First-principles data

## indium tantalate (InTaO4) in Cmmm, #65
PW91 results
computed band gap: 2.45 eV

## Cu2ZnO4 in I41/amd, -0.5% biaxial strain in the (100) plane
DFT-PBEsol results
computed band gap: 0.28 eV

## Ge2Si5 in R3m
r2SCAN+rVV10 results
computed band gap: 0.59 eV

## GeSiP2 in P3m1, #156, under 1 GPa
DFT-HSE06 results
computed band gap: 1.37 eV

## gallium(III) phosphide (GaP), same cell size and shape as AlP
HSE06@PBE results
computed band gap: 2.29 eV
experimental value: unstrained GaP (sphalerite, F-43m): band gap 2.24 eV (298 K)

## C54 titanium digermanide in Fddd, #70
optB88-vdW results
computed band gap: 0.00 eV
experimental value: band gap 0 eV (metallic, no gap)

## barium calcium tungstate (Ba2CaWO6) in I4/m, #87, -1.2% equibiaxial strain in (110)
DFT-PBE results
computed band gap: 2.80 eV
experimental value: unstrained Ba2CaWO6 (I4/m): band gap 3.6 eV (powder, diffuse reflectance)

## Al2PSb in R3m
DFT-PBE results
computed band gap: 0.33 eV

## PtNiGeSi in Pmn21, #31
revPBE results
computed band gap: 0.00 eV

## Zn2MgO3 in Imm2, #44
HSE06@PBE results
computed band gap: 3.14 eV
experimental value: Zn2MgO3 (alloy, P63mc): band gap 3.99 eV (film, optical transmission)

## MoTiSe2Te2 in Pm, #6, under 1.5 GPa
DFT (LDA) results
computed band gap: 0.00 eV

## RuSi2 in I4/mmm, #139, same cell size and shape as RuAl2
DFT-r2SCAN results
computed band gap: 0.00 eV

## SnNiCoS4 in Cm, #8
DFT-PBE results
computed band gap: 0.00 eV

## GeInSb3S7 in P3m1, #156
r2SCAN+rVV10 results
computed band gap: 0.71 eV

## Ge2ZrTiO6 in P4/mmm, #123, same cell size and shape as Sn2ZrTiO6
DFT-PBEsol results
computed band gap: 0.90 eV

## MgSn2S3 in P4/nmm, #129
HSE06@PBE results
computed band gap: 0.86 eV

## AgAlTe2 in I-42d, on the lattice of AgGaTe2
HSE06@PBE results
computed band gap: 2.00 eV
experimental value: unstrained AgAlTe2 (chalcopyrite, I-42d): band gap 2.27 eV (300 K)

## InYN2 in P-3m1, #164, under 8 GPa
HSE06@PBE results
computed band gap: 1.89 eV

## Sn3GeSSe7, 2D slab, in-plane strain: -1%, biaxial
HSE06+D3(BJ) results
computed band gap: 1.13 eV

## TaLi2SbO6 in R3, #146
GW (G0W0 from PBE) results
computed band gap: 4.68 eV

## TaBiPb2O6 in Amm2, #38, -0.5% equibiaxial strain in (001)
HSE06@PBE results
remark: doubtful: the step to a band edge, which was taken from another method's bands, may not hold here
computed band gap: 2.35 eV

## HfSSe in P3m1, #156, P3m1 ordering, 25% unlike pairs
HSE06@PBE results
computed band gap: 0.97 eV

## TaAlSr2S6 in C2/m, #12
HSE06@PBE results
computed band gap: 1.71 eV

## silver sulphide (Ag2S) in P43212, #96
DFT-HSE06 results
computed band gap: 0.72 eV
experimental value: Ag2S (P21/c): band gap 0.9 eV (300 K)